| Formula | Symmetry | Case | measured | Method | Remark | Calculated band gap [eV] |
|---|---|---|---|---|---|---|
| tungsten disulfide | #187 | - | WS2 (P-6m2): optical gap 2.02 eV (film, 1 layer, photoluminescence band centre) | rev-vdW-DF2 | - | 1.05 |
| Ti3S5Se | R3 | - | - | GFN1-xTB (tight binding) | doubtful: it relaxed to a cell whose proportions differ from the given one's by over 8% | 0.00 |
| In3PbBi | P21/m | - | - | r2SCAN meta-GGA | - | 0.00 |
| RbSr2BiO5 | Immm | - | - | GW (G₀W₀@r2SCAN) | - | 3.27 |
| ordered MgAs0.5P3.5 | #1 | under uniaxial strain of -3% in the [001] direction, other dimensions fixed | - | B3LYP | - | 1.50 |
| Fr2ZrH6 | #164 | - | - | RS-DDH | - | 3.48 |
| PdCu2Cd2 | #166 | - | - | GAM | - | 0.00 |
| BaZrGeO5 | #15 | - | - | HSE06 hybrid DFT | - | 5.34 |
| HfSn3S8 | #156 | - | - | HSEsol | - | 1.89 |
| CaPt6B2 | P6/mmm | - | - | HSE06 hybrid DFT | - | 0.00 |
| Hf3Co4Ga | #123 | - | - | PBEsol+SOC | - | 0.00 |
| Cr2MoVN4 | #187 | (0001) biaxial strain, ε = -1.5% | - | vdW-DF2 | - | 0.00 |
| Ta3Mo2CN4 | P3m1 | - | - | HSE06 hybrid DFT | - | 0.00 |
| TeAsBr | P3m1 | - | - | GW (G₀W₀@r2SCAN) | - | 1.58 |
| C8H5ClN4 | P-1 | - | - | HSE06+D3(BJ) | - | 3.87 |
| CuTiNS | #166 | at p = 16 GPa | - | HSE06 hybrid DFT | - | 0.68 |
| Sc3Cu2Hg | #123 | - | - | HSE06 hybrid DFT | - | 0.00 |
| ZrCrIr6 | P4/mmm | - | - | HSE06 hybrid DFT | - | 0.00 |
| Na2AlNiO4 | P2/m | at 2 GPa | - | DFT (PBEsol) | not the ground state | 0.00 |
| NbV5 | #164 | ε_[0001] = +2%, uniaxial | - | HSE06 hybrid DFT | - | 0.00 |
| ordered In0.6Al0.4P | #166 | - | In0.6Al0.4P (alloy, P63mc): band gap 2.23 eV (nanostructure, 300 K, photoluminescence) | r2SCAN meta-GGA | - | 0.00 |
| K2ZrPoO6 | #225 | - | - | DSH | - | 3.05 |
| ZnGaAlS4 | #82 | (001) biaxial strain, ε = +1.2% | - | HSE06@PBE | - | 3.93 |
| Tl2NbO3F | #107 | - | - | DFT-LDA | - | 1.74 |